HSEsol gives a 2D form of tungsten telluride (remark: doubtful: the step to a band edge, which was taken from another method's bands, may not hold here) an electron affinity of 3.4 eV.

PBEsol gives Sr2ScReO6 (Fm-3m) (+1.5% biaxial strain in the (001) plane) (remark: doubtful) a net magnetic moment of 0.1 μB per atom.

PBE+U gives Gd2NiP2 (P63/mmc, No. 194) a formation energy of -1.3 eV per atom.

rev-vdW-DF2 gives B6N5As (P-6m2, No. 187) a hole mass (harmonic mean over directions) of 0.424 m_e.

PBE predicts that SnGeSi6 (R3m) has a lowest optical phonon at the zone centre (negative if imaginary) of 87.50 cm⁻¹.

MACE-MPA-0 (machine-learned potential) predicts that cadmium indium selenide (I-42m, No. 121) has a volume of 31 Å³ per atom.

PBE+D3(BJ) predicts that NaHTi2O5 (Cm) has a formation energy of -2.4 eV per atom.

SevenNet-0 (machine-learned potential) gives ordered Ga0.375Al0.625N (P3m1, No. 156) (P3m1-ordered, unlike-pair fraction 38%) a volume of 11 Å³ per atom.

PBE predicts that NbMoGe2Si2 (Pm, No. 6) has a volume of 16 Å³ per atom.

PBEsol predicts that lanthanum cobalt oxide (Imma, No. 74) has a volume of 11 Å³ per atom. Measurements on LaCoO3 (Pm-3m) find a volume of 11.15 Å³/atom (diffraction).

PBE+D3(BJ) gives AgZn5AlSn (R3m, No. 160) a formation energy of 0.1 eV per atom.

PBE predicts that In4GaAlSb6 (P3m1, No. 156) has a volume of 34 Å³ per atom.

PBEsol predicts that ZrSiN2O (Cc, No. 9) has a mean electron effective mass of 2.18 electron masses.

PET-OMAD-S (machine-learned potential) predicts that NbTi3Si2Ge2 (Pmmm) (-2% uniaxial strain along [001]) has an energy relative to the unstrained cell of 1.899 meV/atom and a uniaxial stress, positive in tension of -1.560 GPa.

r2SCAN+D3(BJ) gives ZnSn3O4 (I4mm, No. 107) (+2% strain along the [001] axis, no transverse cell relaxation) a mean electron effective mass of 0.36 electron masses.

rev-vdW-DF2 gives ZnSiN2 (P-6m2) a calculated band gap of 0.0 eV.

PBEsol gives Y4In4AlGaN10 (Pm, No. 6) a formation energy of -0.7 eV per atom.

PBEsol gives CaCr4O8 (R-3m) a formation energy of -2.2 eV per atom.

revPBE gives ordered Sn0.25Si0.75 (P3m1, No. 156) (biaxial ε∥ = -1.6%, (0001) plane) a volume of 24 Å³ per atom.

PET-OMAD-S (machine-learned potential) gives wurtzite indium(III) antimonide (biaxial ε∥ = +2%, (0001) plane) a volume of 36 Å³ per atom. Experimentally, unstrained InSb (F-43m) has a volume of 33.85 Å³/atom (diffraction).

PBEsol predicts that CsCl-type caesium bromide (biaxial ε∥ = -2.4%, (110) plane) has an energy relative to the unstrained cell of 5.016 meV/atom and a mean in-plane stress, positive in tension of -0.905 GPa.

LDA gives TiMoSe2Te2 (Pm, No. 6) (1 GPa) a calculated band gap of 0.0 eV.

r2SCAN gives Heusler Ni2MnSn (Fm-3m, No. 225) a volume of 14 Å³ per atom. Experiment gives Ni2MnSn (Fm-3m) a volume of 13.91 Å³/atom (diffraction).

PBEsol gives ordered Ga0.25In0.75Sb (Amm2, No. 38) (remark: without LO-TO splitting) a highest zone-center phonon frequency of 195 cm⁻¹.